Computed values

Q: What does DFT-r2SCAN give for orthorhombic Ba$_2$CaF$_6$ in Immm, #71?
A: The calculated energy band gap is 7.29 eV.

Q: What does DFT-PBEsol give for monoclinic TiRu$_2$CN$_2$ in Cm, #8?
A: The calculated energy band gap is 0.00 eV.

Task: estimate the HISS result for orthorhombic Ca$_2$Rh$_2$Zn in Immm, #71 (remark: doubtful: it relaxed to a cell whose proportions differ from the given one's by over 8%).
Answer: calculated energy band gap 0.00 eV

In the lab, Mo2NiB2 (Immm) shows a band gap of 0 eV (metallic, no gap).
Task: estimate the DFT-HSE06 result for orthorhombic molybdenum nickel boride.
Answer: calculated energy band gap 0.00 eV

Q: What does DFT (LDA) give for tetragonal Sr$_2$Cu in I4/mcm, #140?
A: The calculated energy band gap is 0.00 eV.

Task: estimate the PBE0 result for KLaO2 in P63/mmc.
Answer: calculated energy band gap 5.95 eV

Q: What does SG4 give for Ca6Sn2O in Fm-3m (remark: doubtful: the gap is so narrow that the bands may be crossed or inverted)?
A: The calculated energy band gap is 0.12 eV.

Q: What does DFT-HSE06 give for tetragonal Zr$_4$NiCu in P4/mmm, #123?
A: The calculated energy band gap is 0.00 eV.

Task: estimate the DD-RSH-CAM result for tetragonal Na$_2$CsNbO$_4$ in I$\bar{4}$2m, #121 (on the lattice of Na2TlNbO4).
Answer: calculated energy band gap 7.70 eV

Task: estimate the DFT-HSE06 result for rhombohedral Na$_3$VS$_3$Se in R3m, #160.
Answer: calculated energy band gap 2.94 eV

Q: What does DD-r²SCANH give for monoclinic NaLiZnSnSe$_4$ in Pc, #7?
A: The calculated energy band gap is 3.07 eV.

Task: estimate the r²SCAN+SOC result for Sr4SbPBr2 in I-4m2, #119 (at 1 GPa).
Answer: calculated energy band gap 1.24 eV

Q: What does DFT-HSE06 give for CdAgCl3 in P-31m (on the lattice of MgAgCl3)?
A: The calculated energy band gap is 3.82 eV.

Q: What does DFT-PBEsol give for tetragonal Ba$_2$Zn in I4/mcm, #140?
A: The calculated energy band gap is 0.00 eV.

Task: estimate the DFT-HSE06 result for monoclinic In$_3$Al$_2$SbS$_6$ in C2/m, #12 (remark: doubtful: the gap is so narrow that the bands may be crossed or inverted).
Answer: calculated energy band gap 0.12 eV

In experiments on Ca2V2O7 (P-1), the band gap is 2.67 eV (powder, UV-visible absorption edge).
Q: What does DFT-HSE06 give for Ca2V2O7 in P-1?
A: The calculated energy band gap is 4.55 eV.

Task: estimate the GW (G₀W₀@HSE06) result for monoclinic Li$_3$PSSe$_3$ in Cm, #8.
Answer: calculated energy band gap 4.09 eV

Task: estimate the HSEsol result for rhombohedral CaZn$_3$SeTe$_3$ in R3m, #160.
Answer: calculated energy band gap 2.09 eV

When SrTe (Fm-3m) is measured, the smallest direct gap is 3.6 eV (optical spectroscopy).
Q: What does GW (G₀W₀@r²SCAN) give for SrTe in P63/mmc?
A: The calculated energy band gap is 3.31 eV.

Task: estimate the DFT-HSE06 result for rhombohedral In$_7$PAs$_6$ in R3m, #160 (at 4 GPa).
Answer: calculated energy band gap 0.84 eV

Q: What does DFT-HSE06 give for rhombohedral BaZrP$_2$ in R$\bar{3}$m, #166?
A: The calculated energy band gap is 0.00 eV.

Task: estimate the DFT-HSE06 result for orthorhombic RuRh in Pmmn, #59.
Answer: calculated energy band gap 0.00 eV

Q: What does rMS-RPBEl give for monoclinic CdAsS$_2$Br in C2/m, #12 (remark: doubtful: it relaxed to a cell whose proportions differ from the given one's by over 8%)?
A: The calculated energy band gap is 1.30 eV.

Task: estimate the DFT-HSE06 result for tetragonal Ca$_2$SSe in P4/mmm, #123.
Answer: calculated energy band gap 3.20 eV

Measurements on VN (NaCl type, Fm-3m) find a band gap of 0 eV (a metal, no gap).
Task: estimate the DFT-PBEsol result for tetragonal vanadium mononitride in I4$_1$md, #109.
Answer: calculated energy band gap 0.00 eV

Task: estimate the MS0 result for tetragonal YZrGe in P4/nmm, #129.
Answer: calculated energy band gap 0.00 eV

Q: What does DFT-HSE06 give for tetragonal MgBeGe$_2$P$_4$ in I$\bar{4}$, #82?
A: The calculated energy band gap is 1.96 eV.

Q: What does DFT-r2SCAN give for hexagonal barium nickel trioxide in P6$_3$mc, #186 (+1% biaxial strain in the (0001) plane) (remark: doubtful)?
A: The calculated energy band gap is 1.70 eV.

Experiment gives PbV2O6 (Pnma) a band gap of 2.6 eV.
Q: What does evGW0@r²SCAN give for PbV2O6 in C2/m?
A: The calculated energy band gap is 4.24 eV.

Q: What does DFT (LDA) give for tetragonal KLi$_2$SbS$_4$ in I$\bar{4}$2m, #121?
A: The calculated energy band gap is 2.07 eV.

Q: What does DFT-PBEsol give for tetragonal Ta$_2$Nb$_4$Mo$_3$W$_3$ in I4/mmm, #139?
A: The calculated energy band gap is 0.00 eV.

Q: What does rev-vdW-DF2 give for Zn3InAlS6 in R3m?
A: The calculated energy band gap is 0.00 eV.